Calculated properties

formula, space group, system, functional, remark, result, experiment
BiF3, Pnma, -, HSE06 hybrid DFT, -, lattice constant a 6.527 Å; lattice constant b 7.015 Å; lattice constant c 5.106 Å; density 7.556 g/cm³; mean distance to the nearest neighbour 2.269 Å; shortest distance between two atoms 2.199 Å, "a = 6.56, b = 7.017, c = 4.845 Å (powder XRD, on the paper's own axes); BiF3 (cubic, Fm-3m): density 8.3 g/cm³ (298 K)"
LaPtNi2Pd2, Cmmm, -, r2SCAN meta-GGA, -, lattice constant a 5.344 Å; lattice constant b 9.239 Å; lattice constant c 4.068 Å; density 10.98 g/cm³; mean distance to the nearest neighbour 2.626 Å; mean distance from Pd to its 8 nearest neighbours 2.619 Å, -
trigonal InGa3Se2S2, "P-3m1, No. 164", -, r2SCAN+D3(BJ), -, lattice constant a 3.726 Å; lattice constant c 32.15 Å, -
1T-HfSe2, P-3m1, "Re substituting for Hf, 1 in 18", r2SCAN+rVV10, -, lattice constant a 3.744 Å; lattice constant c 6.200 Å; mean distance from the doped site to its 6 nearest neighbours 2.586 Å; change in volume per atom -0.722 %, -
orthorhombic La2Au3Cu, "Pmm2, No. 25", -, r2SCAN meta-GGA, -, lattice constant a 3.811 Å; lattice constant b 4.578 Å; lattice constant c 8.091 Å, -
orthorhombic TaNb2Ru5, "Pbam, No. 55", "tungsten on the tantalum site (W_Ta), 1 in 4", r2SCAN meta-GGA, -, lattice constant a 5.405 Å; lattice constant b 10.47 Å; lattice constant c 4.297 Å; mean distance from the doped site to its 8 nearest neighbours 2.593 Å; change in volume per atom -0.267 %, -
rhombohedral Re3SnS4Te4, "R3m, No. 160", -, r2SCAN meta-GGA, -, lattice constant a 7.083 Å; lattice constant c 20.71 Å, -
triclinic AuSb2S2, "P-1, No. 2", "cadmium on the gold site (Cd_Au), 1 in 6", rVV10, -, lattice constant a 4.070 Å; lattice constant b 7.329 Å; lattice constant c 9.060 Å; mean distance from the doped site to its 6 nearest neighbours 2.940 Å; change in volume per atom 1.619 %, -
orthorhombic Mn2ZrCSi, "Cmcm, No. 63", "nitrogen on the carbon site (N_C), 1 in 6", DFT (PBEsol), -, lattice constant a 3.471 Å; lattice constant b 10.31 Å; lattice constant c 6.820 Å; mean distance from the doped site to its 2 nearest neighbours 1.753 Å; change in volume per atom -0.227 %, -
tetragonal RbNaTa2O6, "P4/mmm, No. 123", -, r2SCAN meta-GGA, -, lattice constant a 3.994 Å; lattice constant c 7.980 Å, -
tetragonal CrCo2GaC, "P4/mmm, No. 123", -, DFT (PBEsol), -, lattice constant a 3.726 Å; lattice constant c 3.792 Å, -
Au4AgIn, P2/m, -, r2SCAN meta-GGA, -, lattice constant a 4.240 Å; lattice constant b 4.281 Å; lattice constant c 6.337 Å; density 15.48 g/cm³; mean distance to the nearest neighbour 2.898 Å; mean distance from In to its 12 nearest neighbours 2.943 Å, -
tetragonal DyTi2Ga4, "I4/mmm, No. 139", -, DFT (PBEsol), -, lattice constant a 6.677 Å; lattice constant c 5.382 Å, "a = 6.717, c = 5.482 Å (YbMo2Al4 type)"
trigonal HfTi2SnS8, "P3m1, No. 156", -, rVV10, -, lattice constant a 3.585 Å; lattice constant c 23.42 Å, -
trigonal Mg4Pd2Ag3, "P-3m1, No. 164", -, r2SCAN meta-GGA, -, lattice constant a 4.542 Å; lattice constant c 8.529 Å, -
monoclinic K2Te5, "C2/m, No. 12", -, r2SCAN meta-GGA, -, lattice constant a 11.23 Å; lattice constant b 9.069 Å; lattice constant c 5.817 Å, -
tetragonal Ti4Pt4GeSi3, "I-42m, No. 121", "lead on the silicon site (Pb_Si) (site 2 of 2), 1 in 6", r2SCAN meta-GGA, -, lattice constant a 5.937 Å; lattice constant c 11.90 Å; mean distance from the doped site to its 4 nearest neighbours 2.700 Å; change in volume per atom 2.803 %, -
tetragonal Ru2Al3, "I4/mmm, No. 139", "titanium on the aluminum site (Ti_Al) (next to 6 Al and 8 Ru), 1 in 15", DFT (PBEsol), -, lattice constant a 3.073 Å; lattice constant c 14.34 Å; mean distance from the doped site to its 14 nearest neighbours 2.792 Å; change in volume per atom 0.609 %, -
rhombohedral tantalum disulphide, "R-3m, No. 166", "indium on the tantalum site (In_Ta), 25% In", r2SCAN+D3(BJ), -, lattice constant a 3.500 Å; lattice constant c 17.88 Å; mean distance from the doped site to its 6 nearest neighbours 2.572 Å; change in volume per atom 6.727 %, -
tetragonal VPd9Zn2, "P4/mmm, No. 123", -, r2SCAN meta-GGA, -, lattice constant a 3.858 Å; lattice constant c 11.65 Å, -
monoclinic ordered NbAs0.5P0.5, "Cm, No. 8", "hafnium on the niobium site (Hf_Nb) (site 3 of 6), 8.33% Hf", r2SCAN meta-GGA, -, lattice constant a 12.15 Å; lattice constant b 3.400 Å; lattice constant c 10.23 Å; mean distance from the doped site to its 6 nearest neighbours 2.632 Å; change in volume per atom 0.978 %, -
tetragonal CrFeRh14, "P4/mmm, No. 123", -, r2SCAN meta-GGA, doubtful, lattice constant a 5.367 Å; lattice constant c 7.568 Å, -
orthorhombic InGa2AlP4, "Amm2, No. 38", "sulfur on the phosphorus site (S_P) (site 6 of 6), 1 in 16", r2SCAN meta-GGA, -, lattice constant a 3.928 Å; lattice constant b 7.974 Å; lattice constant c 22.16 Å; mean distance from the doped site to its 4 nearest neighbours 2.476 Å; change in volume per atom 0.626 %, -
triclinic HfZr2S3Te3, "P1, No. 1", "phosphorus on the sulfur site (P_S) (next to 2 Hf and 1 Zr), 1 in 12", rVV10, -, lattice constant a 3.804 Å; lattice constant b 6.518 Å; lattice constant c 10.16 Å; mean distance from the doped site to its 3 nearest neighbours 2.544 Å; change in volume per atom -0.193 %, -